formula, space group, case, functional, remark, average volume per atom [A^3/atom], observed
InBNSb, P3m1, +2.4% equibiaxial strain in (0001), DFT-r2SCAN, -, 18.1, -
HfZrO₄, Pmmn, under 4.5 GPa, PET-OMAD-S+D3(BJ) (machine-learned potential), -, 10.5, -
TiSiO4, Pmc21, -, rigid-ion Morse (force field), -, 19.0, -
PbMgSSe, P3m1, -, PET-MAD-S 1.6 (machine-learned potential), -, 23.7, -
hcp Co, P6₃/mmc, -, EAM (force field), -, 11.1, volume 11.07 Å³/atom (diffraction)
TlBiS₂, R3̄m, -, DFT-PBE, -, 27.7, "volume 26.59 Å³/atom (295 K, diffraction)"
Cs₂GeCl₃I₃, R3m, -0.75% strain applied along the [0001] axis, DFT-PBEsol, -, 36.4, -
Li4Fe3NiO8, R-3m, -, DFT-PBEsol, -, 8.1, -
LiH₂N, Pccn, -, vdW-DF-C09, -, 7.3, LiH2N (I-4): volume 8.13 Å³/atom (diffraction)
In4GaPAs4, I-4m2, -, PET-OMAD-S (machine-learned potential), -, 26.5, -
Te, Pmma, -, PET-OMat-S (machine-learned potential), -, 34.1, Te (P3121): volume 33.99 Å³/atom (diffraction)
W5Mo2, I4/mmm, +1.2% biaxial strain in the (001) plane, PET-MAD-S 1.6 (machine-learned potential), -, 16.1, -
SnGeSiN₄, Pm, -1.5% equibiaxial strain in (100), SevenNet-l3i5 (machine-learned potential), -, 13.0, -
Ni₃PSn₂Cl, R3m, -, PET-OMat-S (machine-learned potential), -, 16.8, -
ReSTe, R3m, +2% equibiaxial strain in (0001), PBE+D3(BJ), -, 20.2, unstrained ReSTe (F-43m): volume 21.19 Å³/atom (diffraction)
Ba₃HfTi₂O₉, Pmm2, -, SevenNet-l3i5 (machine-learned potential), -, 13.9, -
Pt₆GeAl, P4/mmm, under 1.5 GPa, DFT-PBEsol, -, 14.7, -
Tm₂NiGa₅Sn₂, P4mm, -, DFT-PBE, -, 20.6, -
CuTiN₂, P6₃/mmc, -, SevenNet-l3i5 (machine-learned potential), -, 9.4, -
ZrPtS2Se2, C2/m, +1% biaxial strain in the (100) plane, DFT (LDA), -, 20.3, -
GeSiO₄, C222₁, +2% strain applied along the [001] axis, PET-OMat-S (machine-learned potential), -, 15.6, -
Zn2SnGeO6, R3, -, rigid-ion Morse (force field), -, 10.4, -
Sr₃Hf₂SnO₉, P3̄m1, +0.8% equibiaxial strain in (0001), DFT-PBEsol, -, 13.8, -
cubic PbTiO3, Pm-3m, -, SevenNet-0 (machine-learned potential), -, 12.5, "PbTiO3 (P4mm): volume 12.62 Å³/atom (298 K, diffraction)"
zinc-blende SnGe, -, -, LAK, -, 30.7, -
WMoO₆, P2₁, +2.25% strain applied along the [100] axis, SevenNet-0 (machine-learned potential), -, 14.6, -
ZrCl₄, P2/c, +0.75% equibiaxial strain in (010), DFT (LDA), -, 25.0, unstrained ZrCl4 (P2/c): volume 27.82 Å³/atom (diffraction)
bcc Fe, -, b.c.c. input cell, PET-OMat-S (machine-learned potential), -, 11.4, volume 11.73 Å³/atom (diffraction)
ZrTi₃O₈, C222, +3% strain applied along the [001] axis, DFT-PBEsol, -, 12.1, -
MgBi, P6̄m2, -1% equibiaxial strain in (0001), DFT-r2SCAN, doubtful: it relaxed to a cell whose proportions differ from the given one's by over 8%, 27.5, -
Hf2TaTiO8, P-4m2, -, DFT-PBE, -, 10.8, -
TbGdPt₂Si₄, Immm, -, PBE+U, -, 18.3, -